DFT results

[SCAN] Ta3MoSi4 [Pm] (remark: doubtful: it includes the strain energy of another functional's geometry): formation energy = -0.29 eV per atom
[MS2] WNCl, isolated sheet: theoretical band gap = 0.00 eV
[PBE] A15 Nb3Si: bulk modulus = 182 GPa
[PET-OMat-S (machine-learned potential)] Al3In [I4/mmm]: volume = 19.3 Å³ per atom
[PBEsol] Pb2HfTiO6 [P4/mmm]: hole mass (harmonic mean over directions) = 0.427 m_e
[LDA] zinc-blende AlP [F-43m], +1.5% uniaxial strain along [001]: volume = 20.3 Å³ per atom
[RPBE] HfWO4 [P4/mmm], +1% biaxial strain in the (110) plane: density of states within about 0.2 eV of the Fermi level = 0.848 states/eV per atom, energy relative to the unstrained cell = 3.110 meV/atom, mean in-plane stress, positive in tension = 5.272 GPa
[LDA] YNbO4 [P-4m2], at 4 GPa: theoretical band gap = 1.47 eV; vs observed: YNbO4 (C2/c) at ambient pressure: band gap 4.1 eV (powder, absorption edge and luminescence excitation)